Simulation summary

According to vdW-DF-C09, an isolated sheet of Bi4Sb2Te6S3 (remark: doubtful: it includes the strain energy of another functional's geometry) has an enthalpy of mixing from the two-dimensional end members Bi4Sb2Te9 and Bi4Sb2S9 of the same structure type of 30.42 meV per atom.
According to DFT-HSE06, trigonal TiGe3O8 in P3m1, #156 (remark: doubtful: it includes the strain energy of another functional's geometry) has a mixing enthalpy with respect to P63/mmc TiO2 and P63/mmc GeO2 of -24.01 meV per atom.
At the SevenNet-0 (machine-learned potential) level, cubic Li2IrGa in F-43m, #216 shows an atomic volume of 13.5 Å³/atom. In experiments on Li2IrGa (Fm-3m), the volume is 13.77 Å³/atom (diffraction).
At the rSCAN level, an isolated sheet of hexagonal BN (boron nitride) in P-6m2, #187 (4 ML) shows a calculated band-gap energy of 4.86 eV. Measurements on BN (P-6m2) find an optical gap of 5.83 eV (film, 1 layer, UV-vis absorption).
According to DFT-PBEsol, tetragonal RuPd2NiGe2 in P-4m2, #115 has an a-axis length of 3.634 Å and a c-axis length of 6.412 Å.
At the DFT (LDA) level, YScTa2O8 in P2 shows a hole eff. mass (directional harmonic avg.) of 1.950 m_0 and a mixing enthalpy with respect to P2/c YTaO4 and P2/c ScTaO4 of 26.04 meV per atom.
At the vdW-DF-cx level, a neutral Te self-interstitial (Te_i) in trigonal WTaSe3Te in P3m1, #156 (24-site supercell, all Δμ = 0 relative to the elemental phases) (remark: doubtful: it includes the strain energy of another functional's geometry) shows an energy of formation of 3.65 eV.
According to DFT-r2SCAN, monoclinic TlAg3Se2 in C2/m, #12 has an average electron effective mass of 0.33 m_0.
At the PBE+D4 level, the (110) surface of fluorite-type Al2Cu in Fm-3m (10.1 Å film) shows a WF of 4.58 eV.
At the DFT-PBEsol level, WReO6 in Pmma shows a density of electronic states g(E) within roughly 0.4 eV on either side of the Fermi level of 0.143 states/eV per atom.
At the DFT-PBEsol level, the (10-10) surface of PtFe in R-3m (6.3 Å film) shows a total magnetic moment per atom of 1.72 μB/atom.
At the AM05 level, tetragonal BaCuNiAs2 in I-4m2, #119 shows a density of electronic states g(E) within roughly 0.2 eV on either side of the Fermi level of 0.587 states/eV per atom.
At the DFT-PBE level, tetragonal ordered Mg0.25Zn0.75O in P-4m2, #115 shows an a-axis length of 3.278 Å and a c-axis length of 9.178 Å.
At the PBE+D3(BJ) level, an isolated sheet of ordered Sn0.25Ge0.75C shows an average in-plane Young's modulus Y2D of 127.7 N/m.
According to HSEsol, a neutral Ge-on-Te antisite in α-GeTe in R3m (32-atom cell) (remark: doubtful) has a calculated maximum bandgap in the neighbourhood of the Fermi energy of 0.589 eV, a calculated energy separation between the highest filled and lowest empty states of 0.000 eV and a net spin magnetisation per cell of 0.000 Bohr magnetons. Measurements on undoped GeTe (distorted rock salt, R3m) find a band gap of 0.6 eV.
According to DFT-PBEsol, L21 MnNi2In has a total magnetic moment per atom of 1.06 μB/atom. Experimentally, it has a saturation moment per atom of 1.1 μB.